DFT results

Calculations on Gd4Al4O11 [Pm] with PBEsol, on the structure from r²SCAN+rVV10 yield an electronic contribution to the dielectric constant of 7.25.

Calculations on Sc3VO6 [R-3] with r²SCAN+U, with HSE06's ε∞ yield a frequency of the highest optical mode at the Γ point (LO–TO splitting included) of 757 cm⁻¹ and a greatest of the three principal refractive indices of 2.04.

Calculations on 8H-SiC [P63mc] with r²SCAN+rVV10 yield an average volume per atom of 10.3 Å³ per atom. Experiment gives it a volume of 10.34 Å³/atom (8-layer polytype, diffraction).

Calculations on the barium gallium oxide BaGa2O4 [P6_3] with r2SCAN meta-GGA yield a phonon mean-free-path at a normalised accumulated thermal conductivity of 0.5 at 300 K (Peierls–Boltzmann equation, r²SCAN) of 19.5 nm and a proportion of heat-carrying phonon scattering due to four-phonon interactions in an r2SCAN BTE calculation at 300 K of 17.9 %.

Calculations on intermetallic MnFeCo2 [P4/mmm] with OFR2 yield a magnetization M of 2.24 Bohr magnetons per atom.

Calculations on intermetallic Pd2In3 [P-3m1] with anisotropic Eliashberg theory in r²SCAN yield a r2SCAN superconducting critical temperature from the anisotropic Eliashberg equations with any spin–orbit coupling (SOC) correction applied of 0.0 K.

With r²SCAN+rVV10, we obtain for the strontium selenide Sr4Se3 [R-3m] an enthalpy of formation of -2.00 eV/atom.

Calculations on the lead titanium oxide PbTi2O6 [C2/m] with r²SCAN with the gap of HSE06, with independent particles yield a largest principal refractive index in the long-wavelength limit of 2.46 and an E_0 (Wemple-DiDomenico model) of 5.9 eV.